orthorhombic Si₂N₂O in Cmc2₁, +1% biaxial strain parallel to (001)
functional: PET-OMat-S (machine-learned potential)
volume per atom: 12.4 Å3/atom
measured: unstrained Si2N2O (Cmc21): volume 11.70 Å³/atom (diffraction)

monoclinic In₂Sc₅N₇ in C2/m, C2/m ordered phase, 33% dissimilar pairs
functional: PET-OMat-S (machine-learned potential)
volume per atom: 12.0 Å3/atom

orthorhombic ordered MoGe₀.₅Si₁.₅ in Amm2
functional: DFT (PBEsol)
volume per atom: 13.7 Å3/atom

cubic GeTe
functional: WC
volume per atom: 25.9 Å3/atom
measured: volume 26.81 Å³/atom (diffraction)

CdAl5 in P2/m
functional: DFT (PBE)
volume per atom: 17.7 Å3/atom

cinnabar-type CdTe
functional: Stillinger-Weber (force field)
volume per atom: 32.5 Å3/atom
measured: CdTe (F-43m): volume 34.01 Å³/atom (diffraction)

orthorhombic W₂TaZrSi₈ in C222
functional: DFT (PBEsol)
volume per atom: 14.3 Å3/atom

GeSi2O6 in C222, -1% uniaxial strain along [001]
functional: DFT-LDA
volume per atom: 14.4 Å3/atom

SnBeSe2 in R-3m
functional: r2SCAN meta-GGA
volume per atom: 20.7 Å3/atom

tetragonal ordered Hf₀.₂₅Zr₀.₇₅O₂ in P4̄2m
functional: DFT-LDA
volume per atom: 10.7 Å3/atom

orthorhombic ordered Sn₀.₁₂₅Ge₀.₈₇₅ in Pmm2, +1.6% biaxial strain parallel to (001)
functional: DFT (PBE)
volume per atom: 26.0 Å3/atom

CaTaO3 in Pm-3m, +1.5% uniaxial strain along [110]
functional: DFT (PBEsol)
volume per atom: 12.7 Å3/atom

anti-Ruddlesden-Popper Ca4Sb2O in I4/mmm, -1% biaxial strain in the (001) plane
functional: DFT (PBEsol)
volume per atom: 24.6 Å3/atom
measured: unstrained Ca4Sb2O (I4/mmm): volume 25.53 Å³/atom (diffraction)

orthorhombic Sn₈PdPt in C222
functional: DFT (PBE)
volume per atom: 24.7 Å3/atom

trigonal SiO₂ in P3₁21, +2.4% biaxial strain parallel to (0001)
functional: DFT (PBEsol)
volume per atom: 13.4 Å3/atom
measured: unstrained SiO2 (P3121): volume 12.58 Å³/atom (diffraction)

monoclinic ordered Sn₀.₃₁₂₅Ge₀.₀₆₂₅Si₀.₆₂₅ in P2, +1% biaxial strain parallel to (100)
functional: DFT-LDA
volume per atom: 24.3 Å3/atom

monoclinic Bi₄AsO₄I in C2/m
functional: r2SCAN meta-GGA
volume per atom: 20.4 Å3/atom

orthorhombic CdF₂ in Pnma
functional: DFT (PBE)
volume per atom: 13.0 Å3/atom
measured: CdF2 (Fm-3m): volume 13.03 Å³/atom (diffraction)

antifluorite Na₂S, +1.6% biaxial strain parallel to (001)
functional: DFT-LDA
volume per atom: 22.2 Å3/atom
measured: unstrained Na2S (Fm-3m): volume 23.39 Å³/atom (diffraction)

V2FeZn3 in P63/mmc
functional: DFT (PBE)
volume per atom: 13.6 Å3/atom

Ca2MgV2O7 in Cmc21
functional: PBE+U
volume per atom: 11.5 Å3/atom

rhombohedral Al₂H in R3̄m
functional: DFT (PBE)
volume per atom: 11.9 Å3/atom

tetragonal ordered In₀.₅Ga₀.₅N in P4̄m2
functional: GFN1-xTB (tight binding)
volume per atom: 14.8 Å3/atom

trigonal Zn₃Cd₃S₅Se in P3m1
functional: Stillinger-Weber (force field)
volume per atom: 22.7 Å3/atom